{"formula": "SnSiC2", "sg": "R3m", "xc": "PET-OMat-S (machine-learned potential)", "cell volume per atom [A^3/atom]": 13.4}
{"formula": "Pb2Au4P3Sb", "sg": "Cm", "xc": "PET-MAD-S 1.6 (machine-learned potential)", "cell volume per atom [A^3/atom]": 23.5}
{"formula": "Ru3AlSc2", "sg": "P-3m1", "xc": "GGA-PBE", "cell volume per atom [A^3/atom]": 15.5}
{"formula": "PbSiGe2", "sg": "R3m", "xc": "PET-MAD-S 1.6 (machine-learned potential)", "cell volume per atom [A^3/atom]": 26.4}
{"formula": "Hg5MgCd6S6Te6", "sg": "P31m", "xc": "r²SCAN", "cell volume per atom [A^3/atom]": 30.2}
{"formula": "TaAlO4", "sg": "Pbcn", "experiment": "volume = 10.06 Å³/atom (diffraction)", "xc": "MACE-MPA-0 (machine-learned potential)", "cell volume per atom [A^3/atom]": 10.3}
{"formula": "BiLi3", "sg": "P6_3/mmc", "xc": "GGA-PBE", "cell volume per atom [A^3/atom]": 21.3}
{"formula": "Li4Cl3F", "sg": "Pm-3m", "xc": "MACE-MPA-0 (machine-learned potential)", "cell volume per atom [A^3/atom]": 15.8}
{"formula": "LiSbSe2", "sg": "P21/m", "xc": "GGA-PBE", "cell volume per atom [A^3/atom]": 24.7}
{"formula": "Zn4CdTe5", "sg": "Cm", "xc": "SevenNet-l3i5 (machine-learned potential)", "cell volume per atom [A^3/atom]": 30.9}
{"formula": "AuAgLi7N3", "sg": "R3m", "xc": "PET-MAD-S 1.6 (machine-learned potential)", "cell volume per atom [A^3/atom]": 11.6}
{"formula": "SnSe2", "sg": "Fdd2", "experiment": "SnSe2 (P-3m1): volume = 25.73 Å³/atom (diffraction)", "xc": "r²SCAN", "cell volume per atom [A^3/atom]": 32.4}
{"formula": "Al2W3TiC2", "sg": "P3m1", "xc": "PET-OMat-S (machine-learned potential)", "cell volume per atom [A^3/atom]": 13.5}
{"formula": "SnSi11", "sg": "Pmm2", "xc": "r²SCAN", "cell volume per atom [A^3/atom]": 21.1}
{"formula": "AlIn2Sb3", "sg": "I-4m2", "xc": "r²SCAN", "cell volume per atom [A^3/atom]": 33.2}
{"formula": "ThCr2Si2-type Ir2YSi2", "experiment": "Ir2YSi2 (P4/nmm): volume = 16.12 Å³/atom (293 K, diffraction)", "xc": "r²SCAN", "cell volume per atom [A^3/atom]": 16.4}